LiZnAuSn (space group F-43m, cubic), at 3 GPa
functional: optB86b-vdW
volume: 17.1 Å³/atom

TiOsTe (space group F-43m, cubic)
functional: MACE-MPA-0 (machine-learned potential)
volume: 19.3 Å³/atom

Mg2ZnO3 (space group Pmmm), at 1.5 GPa
functional: MACE-MPA-0 (machine-learned potential)
volume: 9.7 Å³/atom

Cs6CdZnBr10 (space group I-42m)
functional: PET-OMAD-S (machine-learned potential)
volume: 38.5 Å³/atom

ordered Ta0.5Nb0.5O2 (space group Cmmm, orthorhombic), at 9 GPa
functional: GGA-PBEsol
volume: 11.3 Å³/atom

FeMn (space group Pm-3m, cubic)
functional: MEAM (force field)
volume: 12.0 Å³/atom

Ca2NbSnO6 (space group I4/m, tetragonal)
functional: MACE-MPA-0 (machine-learned potential)
volume: 13.0 Å³/atom

Fe5Ni (space group C2/m, monoclinic), +2.4% [010] uniaxial strain
functional: PET-OMat-S (machine-learned potential)
volume: 11.6 Å³/atom

ordered Si0.5Ge0.5 (space group R3m, rhombohedral), +1% (11-20) biaxial strain
functional: PET-OMat-S (machine-learned potential)
volume: 22.3 Å³/atom

infinite-layer CaCuO2, +3.6% (001) biaxial strain
functional: PW91
volume: 12.8 Å³/atom

body-centered cubic Ni
functional: DFT-LDA
volume: 10.0 Å³/atom
measured: Ni (Fm-3m): volume 10.94 Å³/atom (293 K, diffraction)

Fe6Zn2BN (space group P4/mmm)
functional: MACE-MPA-0 (machine-learned potential)
volume: 11.1 Å³/atom

HfMoCN (space group P3m1, trigonal)
functional: GGA-PBEsol
volume: 10.9 Å³/atom

A15 V3Ga
functional: GGA-PBEsol
volume: 13.2 Å³/atom

LuScSi2O7 (space group C2, monoclinic)
functional: r²SCAN
volume: 12.0 Å³/atom

Ga3Al3As5Sb (space group P3m1, trigonal), +1.5% (10-10) biaxial strain
functional: GFN1-xTB (tight binding)
volume: 24.0 Å³/atom

HAlO2 (space group R3m, rhombohedral)
functional: GGA-PBEsol
volume: 7.8 Å³/atom
measured: HAlO2 (Pnma): volume 7.37 Å³/atom (diffraction)

KBiHf2O6 (space group Pmm2, orthorhombic), -1.5% [100] uniaxial strain
functional: GGA-PBEsol
volume: 13.8 Å³/atom

Si5Ge7 (space group Cm, monoclinic)
functional: GGA-PBEsol
volume: 21.5 Å³/atom

Sr2IrO4 (space group I4/mmm)
functional: r²SCAN
volume: 14.0 Å³/atom
measured: Sr2IrO4 (I41/acd): volume 13.89 Å³/atom (diffraction)

NaFeF3 (space group Cmcm, orthorhombic)
functional: GGA-PBE
volume: 12.2 Å³/atom
measured: volume 11.95 Å³/atom (300 K, diffraction)

Pb2TiSnO6 (space group Pmm2), +2% biaxial strain in the (100) plane
functional: MACE-MPA-0 (machine-learned potential)
volume: 14.1 Å³/atom

ordered In0.75Ga0.25Se (space group I-42m, tetragonal), +1% (001) biaxial strain
functional: DFT-LDA
volume: 24.9 Å³/atom

NbMo3S7Se (space group P3m1, trigonal), at 8 GPa
functional: PBE+D3(BJ)
volume: 16.1 Å³/atom

TaNbP2 (space group Imm2), +1.5% biaxial strain in the (001) plane
functional: GGA-PBEsol
volume: 15.7 Å³/atom

FePtPdNi (space group Pmmm), -3.6% biaxial strain in the (010) plane
functional: SevenNet-0 (machine-learned potential)
volume: 13.2 Å³/atom

vysotskite (PdS) (space group P42/m)
functional: GGA-PBE
volume: 17.6 Å³/atom
measured: volume 17.08 Å³/atom (diffraction)

L12 Ni3Ge (space group Pm-3m, cubic)
functional: GGA-PBEsol
volume: 11.0 Å³/atom

Cs2S (space group Pnma, orthorhombic)
functional: GGA-PBEsol
volume: 38.7 Å³/atom
measured: volume 39.93 Å³/atom (diffraction)

Ti3Co3Ge2Si (space group P-6, hexagonal)
functional: GGA-PBEsol
volume: 13.0 Å³/atom

Ba2BiNbO6 (space group P4/mmm, tetragonal)
functional: GGA-PBE
volume: 16.3 Å³/atom

MgSnN2 (space group R3m), +3% uniaxial strain along [0001]
functional: r²SCAN
volume: 14.4 Å³/atom